Task: estimate the HSE06@PBE result for In₂Ge₂O₇ in Fd3̄m, No. 227.
Answer: computed largest Eg near the Fermi energy 3.088 eV and computed E_gap (HOMO-LUMO) 3.088 eV
Experimentally, In2Ge2O7 (C2/m) has a band gap of 4.43 eV.

Q: What does DFT (r2SCAN) give for the neutral V(Ga) defect in alpha-GaN (calculated in a cell of 36 atoms)?
A: The computed largest Eg near the Fermi energy is 0.990 eV and the computed E_gap (HOMO-LUMO) is 0.257 eV.
Experiment gives undoped GaN (hexagonal, P63mc) a band gap of 3.5 eV (0 K).

Task: estimate the PBE0 result for the neutral V(O) defect (next to 4 Mg and 2 Zn) in Mg₅ZnO₆ in C2/m, No. 12 (calculated in a cell of 24 atoms).
Answer: computed largest Eg near the Fermi energy 4.091 eV and computed E_gap (HOMO-LUMO) 4.091 eV

Task: estimate the DFT-PBEsol result for the neutral V(Al) defect in α-Al₂O₃ in R3̄c, No. 167 (calculated in a cell of 40 atoms).
Answer: computed largest Eg near the Fermi energy 5.644 eV and computed E_gap (HOMO-LUMO) 0.000 eV
Measurements on undoped Al2O3 (α, R-3c) find a band gap of 8.7 eV (single crystal).

Task: estimate the DFT (LDA) result for the Ga(Si) defect (site 2 of 3) in SiC in Imm2, No. 44 (1-in-15 replacement).
Answer: computed largest Eg near the Fermi energy 0.366 eV and computed E_gap (HOMO-LUMO) 0.000 eV
In experiments on undoped SiC (α, P63mc), the band gap is 3.03 eV (0 K).

Q: What does DFT (r2SCAN) give for NaScO₂ in R3̄m, No. 166 (with +4.5% equibiaxial strain applied parallel to (0001))?
A: The computed largest Eg near the Fermi energy is 4.616 eV and the computed E_gap (HOMO-LUMO) is 4.616 eV.

Task: estimate the DFT (r2SCAN) result for the C(N) defect (site 2 of 6) in InGa₅N₆ in P3m1, No. 156 (doped with 16.7% carbon).
Answer: computed largest Eg near the Fermi energy 0.374 eV and computed E_gap (HOMO-LUMO) 0.000 eV

Q: What does PBE0@PBE give for Bi substituting for Te in Mg2STe in Cm (under +2.4% of biaxial strain in the (11-20) plane (on the ordered crystal's own axes), 1 in 8) (remark: doubtful)?
A: The computed largest Eg near the Fermi energy is 1.541 eV and the computed E_gap (HOMO-LUMO) is 1.541 eV.

Q: What does PBE0 give for P substituting for S (site 2 of 2) in Mg5S4Se in I-4m2 (12.5% P)?
A: The computed largest Eg near the Fermi energy is 2.899 eV, the computed E_gap (HOMO-LUMO) is 0.000 eV and the largest on-site spin moment is 0.336 μB.

Q: What does hybrid DFT (HSE06) give for ordered Sn₀.₅Si₀.₅O₂ in P4̄2₁m, No. 113?
A: The computed largest Eg near the Fermi energy is 3.519 eV and the computed E_gap (HOMO-LUMO) is 3.519 eV.

Q: What does PBE+D3(BJ) give for the neutral Cuᵢ defect in Sb₄SSeTe₄ in P1, No. 1 (calculated in a cell of 30 atoms)?
A: The computed largest Eg near the Fermi energy is 0.386 eV and the computed E_gap (HOMO-LUMO) is 0.000 eV.

Q: What does SCAN give for N substituting for O (site 7 of 9) in LaYO3 in P3m1 (11.1% N)?
A: The computed largest Eg near the Fermi energy is 3.126 eV and the computed E_gap (HOMO-LUMO) is 0.000 eV.

Task: estimate the HSE03 result for the neutral V(N) defect (site 1 of 8) in ordered Ge₀.₅Si₂.₅N₄ in Pm, No. 6 (calculated in a cell of 28 atoms).
Answer: computed largest Eg near the Fermi energy 1.777 eV, computed E_gap (HOMO-LUMO) 0.771 eV, total magnetic moment per cell 0.999 μB and largest on-site spin moment 0.226 μB

Q: What does DFT-PBE give for the neutral V(Zn) defect (site 4 of 6) in Zn₆S₅Se in P1, No. 1 (calculated in a cell of 24 atoms) (remark: doubtful: the moment doesn't fit the electron count, so bands are partly filled on this k-mesh)?
A: The computed largest Eg near the Fermi energy is 1.740 eV and the computed E_gap (HOMO-LUMO) is 0.000 eV.

Q: What does revPBE+D3(BJ) give for the neutral P(As) defect (site 4 of 4) in Ga₄AlPAs₄ in Cm, No. 8 (calculated in a cell of 30 atoms)?
A: The computed largest Eg near the Fermi energy is 1.138 eV and the computed E_gap (HOMO-LUMO) is 1.138 eV.

Q: What does HSE06@PBE give for the In(Cd) defect in CsNiCl3-type CsCdBr₃ (1-in-6 replacement)?
A: The computed largest Eg near the Fermi energy is 2.135 eV, the computed E_gap (HOMO-LUMO) is 0.808 eV, the total magnetic moment per cell is 1 μB and the largest on-site spin moment is 0.232 μB.
In experiments on undoped CsCdBr3 (P63/mmc), the optical gap is 4.1 eV (experimental value quoted from earlier work).

Q: What does PBE0 give for Y₄MgZnS₈ in F4̄3m, No. 216?
A: The computed largest Eg near the Fermi energy is 2.872 eV and the computed E_gap (HOMO-LUMO) is 2.872 eV.

Task: estimate the PW91 result for the P(S) defect in Cd₆S₃Te₂Se in P31m, No. 157 (1-in-9 replacement).
Answer: computed largest Eg near the Fermi energy 0.498 eV and computed E_gap (HOMO-LUMO) 0.000 eV

Task: estimate the DFT (r2SCAN) result for the neutral V(Al) defect in MgInAlO₄ in R3m, No. 160 (calculated in a cell of 28 atoms).
Answer: computed largest Eg near the Fermi energy 2.459 eV and computed E_gap (HOMO-LUMO) 0.000 eV

Q: What does hybrid DFT (HSE06) give for Mo₄SSeTe₆ in P3m1, No. 156?
A: The computed largest Eg near the Fermi energy is 0.290 eV and the computed E_gap (HOMO-LUMO) is 0.290 eV.

Q: What does DFT-PBEsol give for the neutral V(P) defect in ordered AlP₀.₅As₀.₅ in P3m1, No. 156 (calculated in a cell of 36 atoms)?
A: The computed largest Eg near the Fermi energy is 0.587 eV and the computed E_gap (HOMO-LUMO) is 0.000 eV.

Q: What does WC give for the Hg(In) defect in InAlPAs in R3m, No. 160 (1-in-7 replacement)?
A: The computed largest Eg near the Fermi energy is 1.206 eV and the computed E_gap (HOMO-LUMO) is 0.000 eV.

Q: What does mBJ give for the Sn(P) defect (site 1 of 2) in Al₅P₂As₂Sb in Imm2, No. 44 (1-in-6 replacement) (remark: doubtful: the moment doesn't fit the electron count, so bands are partly filled on this k-mesh)?
A: The computed largest Eg near the Fermi energy is 1.457 eV and the computed E_gap (HOMO-LUMO) is 0.000 eV.

Task: estimate the hybrid DFT (HSE06) result for the neutral Sᵢ defect in hexagonal CdS (calculated in a cell of 36 atoms).
Answer: computed largest Eg near the Fermi energy 1.856 eV and computed E_gap (HOMO-LUMO) 1.856 eV
In experiments on undoped CdS (P63mc), the band gap is 2.42 eV (bulk).